hexagonal HfPdGa (P-6m2) | LDA | volume: 16 Å³ per atom; vs measured: HfPdGa (P-62c): volume 16.99 Å³/atom (293 K, diffraction)
BeHgGeSe4 (I-4) | LDA | effective mass of electrons: 0.10 m_e
trigonal TlSiO3 (P-31m) | HSE06 | theoretical density: 6.445 g cm⁻³ | average nearest-neighbor distance: 1.777 Å | unit cell dimension a: 5.350 Å | lattice parameter c: 5.832 Å | mean distance between the thallium site and the 6 closest atoms: 2.257 Å
Ti2TaMoNb2C6 (C2) | PBEsol (remark: without LO-TO splitting) | maximum zone-center phonon frequency (no LO-TO splitting): 716 1/cm
monoclinic Cd2Hg2SeSTe2 (Pm) | Stillinger-Weber (force field) | volume: 30 Å³ per atom
orthorhombic Y2AgGe (Amm2) | r2SCAN (remark: without LO-TO splitting) | maximum zone-center phonon frequency (no LO-TO splitting): 179 1/cm
tetragonal Ca4BiTe2I (I4/mmm) | PBEsol | elastic modulus C13: 12.26 GPa | elastic modulus C33: 69.74 GPa | elastic modulus C44: 15.47 GPa | νH: 0.243 | longitudinal wave velocity of the polycrystalline aggregate: 3.633 km s⁻¹ | polycrystalline transverse sound velocity: 2.118 km s⁻¹
trigonal GePb10C (P3m1) | PBEsol | bulk modulus: 34 GPa
MgCdZn2O4 (I-4m2), +1% biaxial strain in the (001) plane | MACE-MPA-0 (machine-learned potential) | elastic strain energy: 1.182 meV/atom | half-trace of the in-plane stress tensor (compression negative): 1.677 GPa
cubic ZnCu3O4 (Pm-3m) | rVV10 | volume: 10 Å³ per atom
tetragonal YCuOTe (P4/nmm) | PBEsol | ΔHf: -1.9 eV atom⁻¹
rhombohedral Mg3Zn4S7 (R3m) | r2SCAN | theoretical density: 3.179 g cm⁻³ | average nearest-neighbor distance: 2.364 Å | unit cell dimension a: 3.886 Å | lattice parameter c: 66.96 Å | mean distance between the sulfur site and the 4 closest atoms: 2.384 Å
BeMg3STe3 (R3m) | LDA | minimum optical phonon frequency ω_min at the Γ point (imaginary modes negative): 57.16 1/cm
hexagonal Ga2TeS (P63mc), +1.6% (0001) biaxial strain | DSH | calculated Eg (direct): 1.779 eV
hexagonal YAuP (P-6m2) | HISS | bulk modulus: 115 GPa
zinc metasilicate ilmenite | PBEsol (remark: without LO-TO splitting) | maximum zone-center phonon frequency (no LO-TO splitting): 767 1/cm